First-principles data

According to SevenNet-l3i5 (machine-learned potential), LaHfNO2 (I2_12_12_1, #24) has a volume of 14.1 Å³ per atom. At the HSE06@PBE level, PbSiCSe (R3m, #160) (under 2 GPa pressure) shows a calculated band gap of 1.35 eV. According to PBE, Au5Sn (R32, #155) (with the lattice vectors of Au5Ga) has a density of states within about 0.2 eV of the Fermi level of 0.267 states/eV per atom. At the PBE level, NbIr (Pmma, #51) (with the lattice vectors of WIr) (remark: doubtful) shows a mean Fermi velocity of 4.410 10⁵ m/s. According to GFN1-xTB (tight binding), GeSi5 (Imm2, #44) (applied [100]–[001] shear of +2.4%) has a mean electron mass of 0.34 electron masses. At the PET-MAD-S 1.6+D3(BJ) (machine-learned potential) level, TiS3 (P2_1/m, #11) ((001)-plane biaxial strain: -0.75%) shows a volume of 18.2 Å³ per atom. Experiment gives unstrained TiS3 (P21/m) a volume of 18.12 Å³/atom (293 K, diffraction). According to HSE06@PBE, zinc blende HfC (F-43m, #216) (remark: doubtful: the step to a band edge, which was taken from another method's bands, may not hold here) has a calculated band gap of 0.96 eV. According to LDA, ilmenite ZnSnO3 has a calculated band gap of 1.28 eV. As measured, ZnSnO3 (R-3) has an optical gap of 3.7 eV (at an unstated temperature, by optical absorption). According to GFN1-xTB (tight binding), Ga3InO6 (R3, #146) has a shear modulus (Hill average) of 21.43 GPa, a Young's modulus (Hill average) of 60.74 GPa, an elastic constant C11 of 213.1 GPa, an elastic constant C12 of 109.3 GPa, an elastic constant C13 of 72.02 GPa and an elastic constant C33 of 181.0 GPa. At the PBEsol level, TiMoVN3 (Imm2) (at 9 GPa) shows a volume of 9.0 Å³ per atom. According to r²SCAN, Pt3NiSiGe3 (Pm) has a density of states within about 0.2 eV of the Fermi level of 0.281 states/eV per atom. At the PBEsol level, CoFe (Cmmm) shows a volume of 10.9 Å³ per atom. In the lab, CoFe (Pm-3m) shows a volume of 11.66 Å³/atom (diffraction). At the PBE+D3(BJ) level, CrO3 (Ama2, #40) (+1% [100] uniaxial strain) shows an energy relative to the unstrained cell of 0.340 meV/atom and a uniaxial stress, positive in tension of 0.907 GPa. At the PBE level, B2 NiAl (Pm-3m, #221) shows a lattice constant a of 2.894 Å, a density of 5.872 g/cm³ and a mean distance to the nearest neighbour of 2.506 Å. Experiment gives it a = 2.886 Å (CsCl type (B2)) and a density of 5.88 g/cm³ (polycrystal, 99.5% dense, field-sintered). According to PBEsol, Ge3Si3N8 (R3, #146) ((0001)-plane biaxial strain: -2.4%) has a volume of 10.2 Å³ per atom. At the PET-OMat-S (machine-learned potential) level, Rb4MoS4 (P-43m, #215) shows a longitudinal speed of sound in a polycrystal of 2.728 km/s, a transverse speed of sound in a polycrystal of 1.544 km/s and an elastic Debye temperature of 157.1 K.